Simulation summary

r²SCAN+D3(BJ) predicts that S2 Se2 Sn1 Ti1 (Pm) (at 6 GPa) has a cell volume per atom of 20.2 Å³ per atom.
PET-OMat-S (machine-learned potential) gives W5TaN6 (P3m1) (remark: without LO-TO splitting) a highest phonon wavenumber at q = 0 (without LO–TO splitting) of 713 cm⁻¹.
hybrid DFT (HSE06) predicts that niobium carbide (NbC) (P6̄m2) has a cell volume per atom of 11.4 Å³ per atom. Measurements on NbC (Fm-3m) find a volume of 11.16 Å³/atom (diffraction).
PBEsol+D3 predicts that barium hexafluoroplumbate (BaPbF₆) (R3̄) (sheared by +2.25% between the [11̄00] and [0001] axes) has a calculated smallest valence-to-conduction band gap at the same k-point of 3.250 eV.
DFT (r2SCAN) predicts that Au1 Ga1 Hf1 (P6̄m2) has a calculated band gap of 0.00 eV.
PET-OMat-S (machine-learned potential) predicts that Cu3AsSe4 (P-43m) has a minimum optical phonon frequency ω_min at the Γ point (imaginary modes negative) of 52.74 cm⁻¹.
PET-OMAD-S (machine-learned potential) predicts that SnTa2O6 (C2/c) has a minimum optical phonon frequency ω_min at the Γ point (imaginary modes negative) of 61.53 cm⁻¹.
PET-MAD-S 1.6 (machine-learned potential) predicts that Cd1 La1 Si2 (P3̄m1) has a Hill shear modulus of 29.29 GPa, an isotropic Young's modulus in the Voigt–Reuss–Hill (VRH) scheme of 77.00 GPa, an elastic stiffness coefficient c11 of 118.3 GPa, an elastic stiffness coefficient c12 of 52.23 GPa, an elastic stiffness coefficient c13 of 45.20 GPa and an elastic stiffness coefficient c33 of 103.5 GPa.
rev-vdW-DF2 gives ordered Sn₀.₇₅Ge₀.₂₅O₂ (R3̄) a calculated smallest valence-to-conduction band gap at the same k-point of 0.769 eV.
r²SCAN+D3(BJ) predicts that Hf3 S5 Se1 (Cm) has a hole effective mass (harmonic mean over directions) of 0.474 m_0.
hybrid DFT (HSE06) gives F8 In1 Pd2 (C2/m) (uniaxial strain ∥ [010]: -0.5%) a cell volume per atom of 14.2 Å³ per atom.
hybrid DFT (HSE06) predicts that TiGeSi2O8 (Immm) (-1.6% biaxial strain in the (001) plane) has a calculated smallest valence-to-conduction band gap at the same k-point of 3.549 eV.